Be$_3$ZnSi$_4$C$_4$S$_4$, two-dimensional structure by PBE+D3(BJ) (remark: doubtful: it includes the strain energy of another functional's geometry) → alloy formation energy referenced to the corresponding BeSiCS and ZnSiCS sheets -5.463 meV/atom
(100) mercury telluride surface in I$\bar{4}$m2, No. 119, 5.9 Å thick film by DFT-LDA (remark: doubtful: it includes the strain energy of another functional's geometry) → surface formation energy 0.26 J/m^2
Ti$_3$IrSi$_4$ in Pm, No. 6 by DFT (PBE) → electronic DOS in a window of about ±0.4 eV centered on the Fermi energy 0.580 states/eV per atom
zirconium pentatelluride in Cmcm, No. 63, neutral interstitial Zr, 36-atom host supercell by DFT-LDA → computed energy gap between occupied and unoccupied states 0.000 eV
In$_6$PAs$_5$ in C222, No. 21, neutral As-site vacancy (site 3 of 3), relative to the pure elements, supercell of 24 atoms by SevenNet-0 (machine-learned potential) → E$_{form}$ 1.62 eV
chalcopyrite silver gallium telluride by DFT (r2SCAN) → average volume per atom 30.5 Å³ per atom; vs measured: volume 29.51 Å³/atom (diffraction)
(010) IrPtSi$_2$ surface in P2$_1$/m, No. 11, 8.9 Å thick film by DFT (PBE) → electronic DOS in a window of about ±0.2 eV centered on the Fermi energy 0.429 states/eV per atom
InGaAlN$_3$ in P3m1, No. 156, neutral Ga-site vacancy (site 1 of 2), relative to the pure elements, supercell of 36 atoms by DFT (PBEsol) → E$_{form}$ 7.36 eV
rutile SnO2 in P42/mnm, (100) surface, 12.1 Å film by HSE06@PBE → electron affinity χ 6.61 eV; vs measured: SnO2 (P42/mnm): electron affinity 4.45 eV
(11$\bar{2}$0) HfTaC$_2$ surface in R$\bar{3}$m, No. 166, 9.5 Å thick film by DFT (PBE) (remark: doubtful) → electronic DOS in a window of about ±0.2 eV centered on the Fermi energy 0.359 states/eV per atom
CdZnS2 in R3m, (11-20) surface, 6.0 Å film by PBE0@PBE → computed VBM–CBM gap 3.73 eV
(100) Hf$_3$Ge$_2$ surface in P4/mbm, No. 127, 10.6 Å thick film by DFT (r2SCAN) (remark: doubtful: it includes the strain energy of another functional's geometry) → surface formation energy 2.31 J/m^2
MnP-type tungsten phosphide, neutral H interstitial defect, P-rich limit, 32-atom supercell by DFT (PBE) → E$_{form}$ 0.98 eV
Sr in Im-3m, (311) surface, 6.5 Å film by PET-OMAD-S (machine-learned potential) → surface formation energy 0.36 J/m^2
(11$\bar{2}$0) lithium niobite surface in P6$_3$/mmc, No. 194, 4.3 Å thick film by hybrid DFT (HSE06) → computed VBM–CBM gap 0.64 eV
Hf$_4$TiC$_2$N$_3$ in Cm, No. 8, neutral Ti-on-Hf antisite (site 1 of 4), relative to the pure elements, supercell of 30 atoms by DFT (PBEsol) → E$_{form}$ 0.29 eV